Computed values

Formula  Space group  Case  Theory  Remark  Result  lab value
+1%-strained surface with F-Si-O-Si-CH3 dimer units  -  -  r2SCAN ΔSCF with a full core hole  -  O 1s core-level shift -0.82 eV; left-atom Si 2p BE shift 1.77 eV; Si 2p binding energy shift of the right atom 1.04 eV  -
HfO2: monoclinic HfO2 with 3 H added, in charge state +1, structure a3944b  -  -  Ours   (PBEsol)  -  energy relative to the initial configuration -1.08 eV  -
Lu5ScGa10O24  No. 98  -  r²SCAN  -  calculated band-gap energy 4.1 eV  -
V2Mo2O11  P-1  -  r2SCAN+rVV10  -  mass density 4.11 g/cm³; energy relative to the most stable decomposition products 20 meV/atom  -
ZnSbO2Br  P4mm  (100) surface  band alignment in G0W0 (on r2SCAN's bands)  -  IP (G0W0) 7.85 eV; G0W0 electron affinity of the most stable surface 4.36 eV  -
KBaNiF7  No. 11  element: F, temperature: 800, vacancies: 0  PET-MAD, by classical dynamics  an upper limit  log10 of the F tracer diffusivity (or its upper bound) at 800 K in the defect-free crystal from universal MLIP molecular dynamics -6.21 cm²/s; log10 of the F-ion conductivity (or its upper bound) at 800 K in the defect-free crystal from MD with a universal machine-learning potential -0.72 S/cm  -
cubic BaFeO3  No. 221  -  r2SCAN+U, harmonic  -  softest zone-centre optic mode frequency (r²SCAN+U, negative when imaginary) 167 cm^-1; ω_max(Γ) (r2SCAN+U, no LO-TO splitting) 446 cm^-1; minimum phonon frequency over cell-doubling q-points calculated with r2SCAN+U (negative values indicate imaginary modes) -49 cm^-1; lowest phonon frequency ω_min in r2SCAN+U (negative if imaginary, otherwise set to 0) -49 cm^-1; maximum phonon frequency (r2SCAN+U) 464 cm^-1  -
Ti3Mo2Ga3  P63/mcm  -  r²SCAN  -  energy relative to the most stable decomposition products 41 meV/atom; DOS(EF) 0.46 per eV per atom  -
Li2ThN2  No. 164  -  r2SCAN+rVV10  -  cell volume per atom 13 Å3/atom  Li2ThN2 (P-3): volume 13.11 Å³/atom (diffraction)
CaThBi4  Cmcm  (010) surface  r2SCAN+rVV10  -  surface energy per unit area 0.6 J/m²  -
MgOs3B4  No. 63  -  r²SCAN  -  mass density 12.62 g/cm³; energy relative to the most stable decomposition products -14 meV/atom; cohesive energy (E_coh) 6.61 eV atom⁻¹; DOS(EF) 0.29 per eV per atom  -
KZnSb  P63/mmc  -  HSE  -  calculated band-gap energy 1.4 eV  -
BaCu2SeS  No. 62  -  HSE  -  calculated lowest direct bandgap 1.88 eV  -
BaOsO5  No. 8  -  r2SCAN+rVV10  -  calculated band-gap energy 1.7 eV  -
Rh3TlB2 (0001)  No. 187  -  r2SCAN+rVV10  -  surface energy per unit area 1.5 J/m²  -
ZrVAs (001)  No. 139  -  PET-MAD  -  energy of the H2 dissociation transition state, optimised and evaluated with a machine-learned interatomic potential 0.71 eV; MLIP molecular adsorption energy of H2 (MLIP-relaxed structures) -0.10 eV; machine-learned force field (MLFF) energy of side-by-side H2 dissociation products at MLFF-optimized geometries 0.36 eV  -
Th2H(NH2)N2  No. 8  -  r2SCAN+rVV10  -  heat of formation -1.1 eV atom⁻¹  -
KLiBi2O6  No. 146  -  HSE06+D3  -  magnetization M 0.0 μB per atom  -
BaB4O7  No. 31  -  r²SCAN  -  mass density 4.56 g/cm³; energy relative to the most stable decomposition products -13 meV/atom; cohesive energy (E_coh) 6.70 eV atom⁻¹  BaB4O7 (monoclinic, P21/c): density 3.57 g/cm³ (single crystal)
Ba2ScBO5  No. 62  -  a learned potential, on a structure that the potential relaxed and DFT didn't  -  mean atomic volume of the structure optimised with a machine-learned potential and not with DFT 13.77 Å3/atom; E_f (MLIP energy and geometry, not DFT-relaxed) -3.333 eV atom⁻¹; MLP-predicted formation energy with respect to competing phases for a structure relaxed by the MLP only, without DFT 34 meV/atom  -
C: diamond with 1 S, 2 Si and 1 H added, and 3 C removed, in charge state −1, structure d32ae6  -  -  Ours   (PBEsol)  -  energy relative to the initial configuration -1.24 eV  -
ZrGa2  Cmmm  -  r²SCAN  -  mass density 7.21 g/cm³; energy relative to the most stable decomposition products 26 meV/atom; cohesive energy (E_coh) 4.41 eV atom⁻¹; DOS(EF) 0.31 per eV per atom  -
ThUAl4  No. 216  -  GGA-PBE  -  mass density 7.79 g/cm³; energy relative to the most stable decomposition products 80 meV/atom; cohesive energy (E_coh) 4.62 eV atom⁻¹; DOS(EF) 1.65 per eV per atom  -
La2Pt2InSnGe2  No. 59  -  r²SCAN  -  calculated band-gap energy 0.0 eV  -